Calculated properties

Crystal	Space group	Case	Functional	Computed energy gap [eV]	experiment
rhombohedral ScYAsSb	R3m	-	HSE	0.00	-
NiV2S4	C2/m	(001) surface, 15.6 Å film	r²SCAN	0.00	-
AgAl6	R-3m	(11-20) surface, 4.3 Å film	r²SCAN	0.00	-
β-calcium nitride(10-10) slab	-	5.3 Å thick film	HSE	0.55	bulk Ca3N2 (α, anti-bixbyite, Ia-3): band gap = 1.55 eV
TlInSe	-	(100) film, about 11 Å thick (on the ordered crystal's own axes)	GGA-PBEsol	0.00	-
monoclinic Sn2SiTe3S	Cm	-	HSE	1.29	-
Sc2PdCuAl4	Amm2	-	optB86b-vdW	0.00	-
cubic TiTaMoRh(110) slab	F-43m	11.1 Å thick film	MGGAC	0.00	-
tetragonal HfMn4P2(001) slab	P4_2/mnm	9.0 Å thick film	HSE	0.00	-
orthorhombic GeSe2 (germanium diselenide)	Fdd2	-	HSE	2.41	GeSe2 (P21/c): band gap = 2.74 eV (at an unstated temperature)
hexagonal Mg3Y2Cu	P6_3/mmc	-	r²SCAN	0.00	-
orthorhombic CrSeI	Pmmn	freestanding sheet, number of layers: 1	r2SCAN+rVV10+SOC	0.27	-
W2SeTe3	Pm	sheet, 2 layers	HSE06+D3(BJ)	0.00	-
tetragonal Cd4SnSe5	I4/mmm	-	HISS	0.00	-
tetragonal Ca4Co4B3C	I4mm	-	GGA-PBEsol	0.00	-
orthorhombic Ru2PtCuAl2	Cmmm	-	GGA-PBEsol	0.00	-